First-principles data

Calculations on Ca3Cu2Zn2P4 (P-3m1) (-3% uniaxial strain along [0001]) with r2SCAN meta-GGA yield a lattice constant a of 4.034 Å, a c lattice constant of 14.24 Å, a ρ of 4.154 g/cm3, a ⟨d_NN⟩ of 2.531 Å, a smallest first-neighbour distance of zinc of 2.427 Å and a first-shell Zn bond distance (max.) of 2.480 Å. Measurements on unstrained Ca3Cu2Zn2P4 (P-3m1) find a = 4.034, c = 14.604 Å (diffraction).
With DFT (PBEsol), we obtain for As2Ca2GePd4Si (Amm2) a lattice constant a of 6.027 Å, a b of 5.966 Å, a c lattice constant of 10.03 Å, a ρ of 6.966 g/cm3 and a ⟨d_NN⟩ of 2.562 Å.
With r2SCAN meta-GGA, we obtain for AuPbBi (F-43m) a lattice constant a of 7.006 Å, a ρ of 11.84 g/cm3, a ⟨d_NN⟩ of 3.034 Å and an average distance from Bi to its 4 nearest neighbors of 3.034 Å.
Calculations on Au4LaPd6Sr (Immm) with DFT (PBEsol) yield a lattice constant a of 5.450 Å, a b of 8.874 Å, a c lattice constant of 9.436 Å, a ρ of 12.03 g/cm3 and a ⟨d_NN⟩ of 2.787 Å.
Calculations on Cs3O4Re (I-42m) with r2SCAN meta-GGA yield a lattice constant a of 6.767 Å, a c lattice constant of 8.397 Å, a ρ of 5.605 g/cm3 and a ⟨d_NN⟩ of 2.264 Å.
With r2SCAN meta-GGA, we obtain for CoO2Pd delafossite (+1.5% uniaxial strain along [0001]) a lattice constant a of 2.814 Å, a c lattice constant of 18.02 Å, a ρ of 7.956 g/cm3, a ⟨d_NN⟩ of 1.929 Å, a smallest first-neighbour distance of palladium of 2.025 Å and a first-shell Pd bond distance (max.) of 2.025 Å. Measurements on unstrained CoO2Pd (3R delafossite, R-3m) find a = 2.83, c = 17.73 Å (300 K).
With r2SCAN meta-GGA, we obtain for chalcopyrite copper indium ditelluride a lattice constant a of 6.233 Å, a c lattice constant of 12.49 Å, a ρ of 5.937 g/cm3, a ⟨d_NN⟩ of 2.645 Å, a smallest first-neighbour distance of copper of 2.585 Å and a first-shell Cu bond distance (max.) of 2.585 Å. In experiments on it, a = 6.17 Å (298 K) and the density is 6.1 g/cm³ (chalcopyrite).
With r2SCAN meta-GGA, we obtain for GaInSb6Y4 (Cm) a lattice constant a of 15.53 Å, a b of 4.898 Å, a c lattice constant of 11.07 Å, a ρ of 5.014 g/cm3, a ⟨d_NN⟩ of 2.876 Å and a lattice parameter β (conventional cell) of 90.32 deg.
Calculations on In2AlBAs4 (Amm2) (+1.5% biaxial strain in the (001) plane) with r2SCAN meta-GGA yield a lattice constant a of 4.051 Å, a b of 8.095 Å, a c lattice constant of 11.40 Å, a ρ of 5.039 g/cm3, a ⟨d_NN⟩ of 2.344 Å and a smallest first-neighbour distance of boron of 2.157 Å.
With r2SCAN+rVV10, we obtain for Mo2STe3 (P-3m1) a lattice constant a of 3.444 Å, a c lattice constant of 27.57 Å, a ρ of 7.116 g/cm3 and a ⟨d_NN⟩ of 2.623 Å.
Calculations on InSc2Zr (P4/mmm) (-1% biaxial strain in the (001) plane) with r2SCAN meta-GGA yield a lattice constant a of 3.310 Å, a c lattice constant of 8.406 Å, a ρ of 5.337 g/cm3, a ⟨d_NN⟩ of 3.124 Å, a smallest first-neighbour distance of scandium of 3.103 Å and a first-shell Sc bond distance (max.) of 3.310 Å.
With r2SCAN meta-GGA, we obtain for carborundum (P42/mnm) (-0.8% biaxial strain in the (001) plane) a lattice constant a of 5.245 Å, a c lattice constant of 3.083 Å, a ρ of 3.140 g/cm3, a ⟨d_NN⟩ of 1.853 Å, a smallest first-neighbour distance of silicon of 1.853 Å and a first-shell Si bond distance (max.) of 1.896 Å. In experiments on unstrained SiC (phase not stated), the density is 3.22 g/cm³ (whisker).